First-principles data

* NbS$_{2}$Cl$_{2}$ (C2/m, no. 12): r2SCAN meta-GGA (remark: doubtful: it includes the strain energy of another functional's geometry) formation energy -1.25 eV/atom
* ordered W$_{0.5}$Mo$_{0.5}$Te$_{2}$ (Pmmn, no. 59): rVV10 formation energy -0.08 eV/atom
* MoSeTe (P$\bar{6}$m2, no. 187), neutral interstitial tellurium ($\mathrm{Te_{i}}$), supercell size: 24 atoms: PBE+D3(BJ) largest shift of a host atom 2.899 Å
* CGeSi$_{6}$ (P3m1, no. 156), indium on the germanium site ($\mathrm{In_{Ge}}$), on 1 of 4 sublattice sites: r2SCAN meta-GGA (remark: doubtful: it includes the strain energy of another functional's geometry) substitution energy 1.37 eV
* 3R-molybdenum(IV) sulfide (R3m, no. 160), sheet, 2L: DFT-LDA cleavage energy 0.22 J/m2
* thortveitite-type cadmium diarsenate, (110)-oriented surface, 5.5 Å thin film: DFT (PBE) ionization potential 7.30 eV
* Sr$_{2}$CaTeO$_{6}$ (P2$_{1}$/c, no. 14), nitrogen on the oxygen site ($\mathrm{N_{O}}$) (site 3 of 3), doped with 8.33% nitrogen: mBJ net spin moment of the cell 1 μB, largest spin moment on one atom 0.588 μB
* L21 Co$_{2}$FeGe, (110)-oriented surface, 4.0 Å thin film: MACE-MPA-0 (machine-learned potential) surface energy 1.69 J/m2
* demicheleite-(Br) (bismuth thiobromide) (Pnma, no. 62): PET-MAD-S 1.6+D3(BJ) (machine-learned potential) formation energy -0.80 eV/atom [experiment: formation enthalpy -168.2 kJ/mol (powder, 298 K, decomposition pressure measurements)]
* WZ aluminium arsenide, (11$\bar{2}$0)-oriented surface, 6.0 Å thin film: r2SCAN meta-GGA (remark: doubtful: it includes the strain energy of another functional's geometry) surface energy 0.84 J/m2
* ordered Al$_{0.5}$Ga$_{0.5}$BN$_{2}$ (Amm2, no. 38): DFT (PBEsol) formation energy -0.89 eV/atom
* Mo$_{3}$GeSi$_{5}$ (Fmm2, no. 42), arsenic on the silicon site ($\mathrm{As_{Si}}$) (next to 3 Ge, 5 Mo and 2 Si), on 1 of 15 sublattice sites: PET-OMAD-S (machine-learned potential) substitution energy 0.86 eV
* FeCo (Pm-3m): DFT (PBEsol) (remark: doubtful) density of states within about 0.4 eV of the Fermi level 0.739 states/eV per atom, spin polarisation near the Fermi level -56.99 %
* SnGe$_{2}$SeTe$_{2}$ (P3m1, no. 156): PET-OMAD-S (machine-learned potential) bulk modulus 40 GPa
* ZnHgSTe (R3m), (11-20) surface, 6.5 Å film: DFT (PBE) theoretical band gap 1.06 eV
* PbBi$_{2}$ZrO$_{6}$ (R3, no. 146), neutral antisite lead on the bismuth sublattice ($\mathrm{Pb_{Bi}}$) (site 2 of 2), supercell size: 30 atoms: DFT-LDA (remark: doubtful: the moment doesn't fit the electron count, so bands are partly filled on this k-mesh) net spin moment of the cell 0.875 μB, largest spin moment on one atom 0.186 μB